Formula	Symmetry	Theory	Formation energy [eV per atom]	measured
hexagonal VSnAs2	P6_3/mmc, no. 194	r2SCAN+rVV10	-0.14	-
Mn2AlGe	I4/mmm	r²SCAN	-0.21	-
tetragonal AlF3 (aluminum trifluoride)	P4_2/mnm, no. 136	r²SCAN	-3.81	AlF3 (R-3c): formation enthalpy = -1510 kJ/mol (298 K, Kubaschewski thermochemical tables)
Gd2IrO5	C2/m	r²SCAN	-2.67	-
monoclinic In2SnO4	P2_1/c, no. 14	r2SCAN+rVV10	-1.74	-
orthorhombic Cr2SnGe	Pmma, no. 51	r²SCAN	0.08	-
Mg2Ti3	C2/m	r²SCAN	0.02	-
tetragonal Nb2MoTe4	I4/mmm, no. 139	r2SCAN+rVV10	-0.18	-